First-principles data

compound  symmetry  case  experimental value  theory  remark  result
zinc blende ZnTe  -  neutral missing Te atom, supercell of 32 atoms  undoped ZnTe (cubic, F-43m): band gap = 2.26 eV (300 K)  HSE06@PBE  -  calculated max. energy gap near EF 2.210 eV; calculated E_gap (HOMO-LUMO) 2.210 eV
BaNa2S2  P-3m1  -  -  HSE06@PBE  -  calculated max. energy gap near EF 4.015 eV; calculated E_gap (HOMO-LUMO) 4.015 eV
ordered LiTa0.5Nb0.5O3  R3, rhombohedral  -  -  HSE03  -  calculated max. energy gap near EF 4.797 eV; calculated E_gap (HOMO-LUMO) 4.797 eV
ordered Al0.75In0.25N  Pm-3m, cubic  C substitutional on N (next to 6 Al), C doping level: 6.25%  -  r2SCAN+D3(BJ)  -  calculated max. energy gap near EF 3.085 eV; calculated E_gap (HOMO-LUMO) 0.000 eV
In3Ga2Al3N8  Pm  C substituting for N (site 5 of 8), 12.5% C  -  r2SCAN+D4  doubtful  calculated max. energy gap near EF 0.507 eV
ordered ScGa0.5Al0.5O3  R3, rhombohedral  Si substitutional on Ga, 1 of 4 replaced  -  HSEsol  -  calculated max. energy gap near EF 5.678 eV; calculated E_gap (HOMO-LUMO) 0.115 eV; net μ_spin per cell 1 Bohr magnetons; highest spin magnetic moment among all atomic sites 0.079 Bohr magnetons
ordered Hf0.25Zr0.5Ti0.25O2  Pm, monoclinic  -  -  PBE  -  calculated max. energy gap near EF 2.661 eV; calculated E_gap (HOMO-LUMO) 2.661 eV
SbTiNbO6  P-1, triclinic  N substitutional on O (site 4 of 6), N doping level: 4.17%  -  HSE03  -  calculated max. energy gap near EF 2.008 eV; calculated E_gap (HOMO-LUMO) 2.008 eV; net μ_spin per cell 1 Bohr magnetons; highest spin magnetic moment among all atomic sites 0.570 Bohr magnetons
dolomite CaMgC2O6  R-3  neutral Mg vacancy, 40-atom cell  -  HSE06  -  calculated max. energy gap near EF 6.481 eV; calculated E_gap (HOMO-LUMO) 0.061 eV; net μ_spin per cell 2 Bohr magnetons; highest spin magnetic moment among all atomic sites 0.175 Bohr magnetons
wurtzite aluminium nitride  P63mc, hexagonal  O substitutional on N, O doping level: 2.78%  undoped AlN (2H, P63mc): band gap = 6.2 eV (direct)  PBE+D3(BJ)  -  calculated max. energy gap near EF 4.159 eV; calculated E_gap (HOMO-LUMO) 0.000 eV
2H-WSe2  P63/mmc  under +1% of biaxial strain in the (0001) plane  unstrained WSe2 (P63/mmc): band gap = 1.2 eV (indirect)  HSEsol  -  calculated max. energy gap near EF 1.303 eV; calculated E_gap (HOMO-LUMO) 1.303 eV
dichromium trisulfide  R-3, rhombohedral  neutral missing Cr atom (site 2 of 3), supercell of 30 atoms  undoped Cr2S3 (R-3): band gap = 0.98 eV (powder, UV-Vis absorption)  PBE  doubtful: the moment doesn't fit the electron count, so bands are partly filled on this k-mesh  calculated max. energy gap near EF 0.341 eV; calculated E_gap (HOMO-LUMO) 0.000 eV